Calculated properties

BaMnSb$_2$ [I4/mmm, #139], -1.5% uniaxial strain parallel to [110] by AM05 → magnetic moment per atom 0.00 μB/atom
La2Pd3IrPb4 [P4mm] by WC → electronic density of states near the Fermi level (within about 0.2 eV) 0.687 states/eV per atom
cubic InN by rVV10 → volume 16.4 Å³ per atom [lab value: InN (P63mc): volume 15.39 Å³/atom (diffraction)]
In5GaSe6, sheet, +4.8% biaxial strain in its plane by LDA → strain energy per atom 34.24 meV/atom, average in-plane stress (tensile positive) 3.078 N/m
GeTi2O6 [C222] by PBEsol (remark: doubtful: it includes the strain energy of another functional's geometry) → heat of formation -2.59 eV/atom
HfSSe [P2$_1$/m, #11] by PBE+D3(BJ) → heat of formation -1.52 eV/atom
MnFeNi$_2$ [I$\bar{4}$m2, #119], +1.5% uniaxial strain parallel to [100] by PBEsol (remark: not the ground state; doubtful: the cells may be in different spin or electronic states, so their differences needn't come from the stated change) → magnetic moment per atom 1.76 μB/atom
MgGa$_2$Se$_4$ [I$\bar{4}$2m, #121] by PET-OMat-S (machine-learned potential) → elastic stiffness constant C$_{44}$ 20.42 GPa, frequency of the highest optical mode at Γ in the computed cell 290.2 cm-1, Poisson's ratio ν$_H$ in the Hill approximation 0.266, v$_L$ (polycrystal) 3.738 km s⁻¹, polycrystalline transverse sound velocity 2.111 km s⁻¹, Debye temperature from elastic constants 235.6 K
ScNbO$_4$ [P$\bar{4}$m2, #115], under 10 GPa by PBE → computed energy gap 1.88 eV [lab value: ScNbO4 (P2/c): optical gap 4.8 eV (from a fit with excitons, not a Tauc plot, at room temperature, by diffuse reflectance, on a powder)]
MoCo [P4/mmm, #123] by PBE → calculated density 9.617 g/cc, average nearest-neighbor distance 2.540 Å, length of lattice vector a 2.645 Å, lattice parameter c 11.47 Å, average first-shell bond length around the Co site 2.588 Å
CoFe [R$\bar{3}$m, #166] by PBE → volume 11.5 Å³ per atom [lab value: CoFe (Pm-3m): volume 11.66 Å³/atom (diffraction)]
Y$_2$V$_2$AlSb [Amm2, #38] by SevenNet-l3i5 (machine-learned potential) (remark: not the ground state) → G$_{VRH}$ 40.48 GPa, Young's modulus E in the Hill approximation 103.7 GPa, Poisson's ratio ν$_H$ in the Hill approximation 0.281, v$_L$ (polycrystal) 4.965 km s⁻¹, polycrystalline transverse sound velocity 2.742 km s⁻¹, Debye temperature from elastic constants 324.5 K